Calculated properties

AgCN [R3m], +0.5% biaxial strain in the (11-20) plane; HSE06+D3; computed band gap 4.72 eV
V5Te2 [I4/mmm]; rev-vdW-DF2; volume 17.3 Å³/atom
Ge2Ga2S5 [#164], under biaxial strain of -2.4% in the (0001) plane; DFT (LDA); volume 17.7 Å³/atom
GaBi5 [#15], P = 6 GPa; rev-vdW-DF2; density of states within about 0.4 eV of the Fermi level 0.516 states/eV per atom
CaTlSn4 [#71]; PET-OMat-S (machine-learned potential) (remark: doubtful: it relaxed to a cell whose proportions differ from the given one's by over 8%); bulk modulus 38 GPa
Ta4IrMg3 [#47]; SevenNet-0 (machine-learned potential); lowest optical phonon at the zone centre (negative if imaginary) -64.09 cm⁻¹
SbIn3Te6 [#11]; DFT-r2SCAN; formation energy -0.32 eV/atom
Al5Cd [Pmma], on the lattice of Al5Zn; DFT-PBEsol; density of states within about 0.4 eV of the Fermi level 0.360 states/eV per atom
Mn3Sn [#194], P = 4 GPa; DFT-HSE06; density of states within about 0.2 eV of the Fermi level 0.382 states/eV per atom; spin polarisation near the Fermi level -29.86 %; largest spin moment on one atom 3.532 μB [observed: Mn3Sn (P63/mmc) at ambient pressure: ordered moment = 3 μB (for Mn, by neutron diffraction)]
Ni4Sn3Sb [#8]; SevenNet-l3i5 (machine-learned potential); volume 17.4 Å³/atom
PdPt2Si4 [#166]; DFT-r2SCAN; density 9.064 g/cm³; mean distance to the nearest neighbour 2.484 Å; lattice constant a 3.857 Å; lattice constant c 25.98 Å; mean distance from the Pt site to its 8 nearest neighbours 2.509 Å
RbKGeF6 [#149]; PBE0; volume 19.7 Å³/atom